According to vdW-DF-cx, Ba2BiI (space group R-3m) has a hole effective mass (harmonic mean over directions) of 0.482 m0.
At the PBEsol+DMFT level, FeGa2Te4 (space group P-42m, no. 111) (-2.4% uniaxial strain along [001]) (remark: not the ground state) shows a maximum long-time d-shell magnetic moment in the paramagnetic phase of 3.021 Bohr magnetons and a highest instantaneous on-site magnetic moment of the d electrons of 3.109 Bohr magnetons.
At the GGA-PBEsol level, Rb2Li2Cd2SeS3 (space group C2) shows an average electron effective mass of 0.22 m0.
According to GGA-PBEsol, Pb3Si3Sn2 (space group Cmm2, no. 35) (remark: without LO-TO splitting) has an ω_max(Γ) of 371 cm⁻¹.
At the r²SCAN level, Ag2CdS4Sn (space group Pm, no. 6) (+1.5% uniaxial strain along [100]) shows a largest S–ligand distance in the first coordination shell of 2.745 Å and an avg. transverse strain εT of -0.561 %.
At the r²SCAN+SOC level, CdAlGaSe3Te (space group P1) (+1.5% biaxial strain in the (100) plane) shows a strain energy of 2.664 meV atom⁻¹ and a mean biaxial stress (tension positive) of 1.004 GPa.
At the GGA-PBEsol level, ZnCd4S2Te3 (space group R3m) (remark: without LO-TO splitting) shows an ω_max(Γ) of 303 cm⁻¹.
According to PBEsol+DMFT, CNTiV (space group R3m, no. 160) has a maximum long-time d-shell magnetic moment in the paramagnetic phase of 0.188 Bohr magnetons, a highest instantaneous on-site magnetic moment of the d electrons of 1.756 Bohr magnetons and a quasiparticle mass enhancement 1/Z of 1.254.
According to PET-MAD-S 1.6 (machine-learned potential), LaPt2Ag2 (space group Fmmm) has a highest phonon frequency at q = 0 for the cell used in the calculation of 184.8 cm⁻¹.
At the r²SCAN level, HfMgO6ScY (space group R3, no. 146) (-3.6% biaxial strain in the (0001) plane) (remark: without LO-TO splitting) shows an ω_max(Γ) of 714 cm⁻¹.
According to r²SCAN, Ag2Al3La (space group P6/mmm, no. 191) has a ρ0 × λ (∥ c) of 23.11 10⁻¹⁶ Ω m².
According to r²SCAN, H2Na2S (space group C2/c, no. 15) has a density ρ of 1.823 g/cm³, a mean nearest-neighbour distance of 1.939 Å, a cell parameter a of 8.232 Å, a lattice parameter b of 4.659 Å, a c-axis length of 8.133 Å and a lattice angle β of the conventional cell of 110.7 degrees.
According to r²SCAN, ilmenite-type ZnGeO3 (space group R-3) (on the lattice of ZnTiO3) has a mean nearest-neighbour distance of 1.923 Å and an average nearest-neighbor distance at the 6-coordinate Ge site of 1.926 Å.
At the HSE06 level, Hf2PtV3 (space group R-3m, no. 166) (+0.75% uniaxial strain along [0001]) shows a lowest ω_opt(Γ) (< 0 if imaginary) of 108.8 cm⁻¹.
According to GGA-PBEsol, Fe5Hf (space group F-43m, no. 216) (at 5 GPa) has a lowest ω_opt(Γ) (< 0 if imaginary) of 174.4 cm⁻¹.
According to HSE12, D03 Fe3Ga (space group Fm-3m) (remark: doubtful) has a mean atomic volume of 13.6 Å³/atom. When Fe3Ga (Pm-3m) is measured, the volume is 12.67 Å³/atom (diffraction).
According to GGA-PBEsol, CuNiP (space group P4/nmm) has a formation enthalpy of -0.31 eV per atom.
At the HSE06 level, BaRh2Sb2 (space group I4/mmm, no. 139) shows a theoretical energy gap of 0.00 eV.
At the rVV10 level, SnI2 (tin(II) iodide) (space group C2/m, no. 12) (remark: without LO-TO splitting) shows an ω_max(Γ) of 125 cm⁻¹.
According to optPBE-vdW, CoRe2Sn3 (space group Cmmm, no. 65) has a mean atomic volume of 19.8 Å³/atom.
According to HSE12s, HgPSb (space group Cm, no. 8) (-0.8% uniaxial strain along [010]) has a theoretical energy gap of 0.00 eV.
According to r²SCAN0+SOC, NaHg2GaS4 (space group I-42m) (on the lattice of AgHg2GaS4) has a theoretical energy gap of 2.82 eV.
According to r²SCAN, AlAs2Ga2P (space group I-4m2, no. 119) has a highest phonon frequency at q = 0 for the cell used in the calculation of 395.2 cm⁻¹.
According to WC, NbTiVW (space group F-43m, no. 216) (-0.75% biaxial strain in the (001) plane) has a density of states within about 0.2 eV of the Fermi energy of 1.671 states/eV per atom and a ⟨vF⟩ of 3.822 10⁵ m/s.
According to HSE06+D3(BJ), C2N2S2Zn (space group P2_1/c, no. 14) has a mean atomic volume of 17.5 Å³/atom.
According to HSE06, B2 CoAl (space group Pm-3m) (+4.5% shear strain between [001] and [110]) has a lowest ω_opt(Γ) (< 0 if imaginary) of 308.5 cm⁻¹.
According to OFR2, WTi4 (space group C2/m) has a density of states within about 0.2 eV of the Fermi energy of 1.412 states/eV per atom.
At the GGA-PBEsol level, Be3Se5TeZn3 (space group P3m1, no. 156) shows a Debye temperature derived from elastic moduli of 323.6 K.
At the GGA-PBEsol level, AgAlGeSSe3 (space group P1, no. 1) shows an orientationally averaged electronic relative permittivity εr,∞ of 8.278 and a long-wavelength index of refraction (isotropic average) of 2.877.
According to mBEEF, Pb2SSe2Sn (space group Imm2, no. 44) has a hole effective mass (harmonic mean over directions) of 0.119 m0.
At the HSE06 level, C4SiTaTi2 (space group P3m1, no. 156) (-0.8% uniaxial strain along [0001]) (remark: without LO-TO splitting) shows an ω_max(Γ) of 780 cm⁻¹.
According to LDA, CuSnZr2 (space group P4/mmm, no. 123) has a formation enthalpy of -0.35 eV per atom.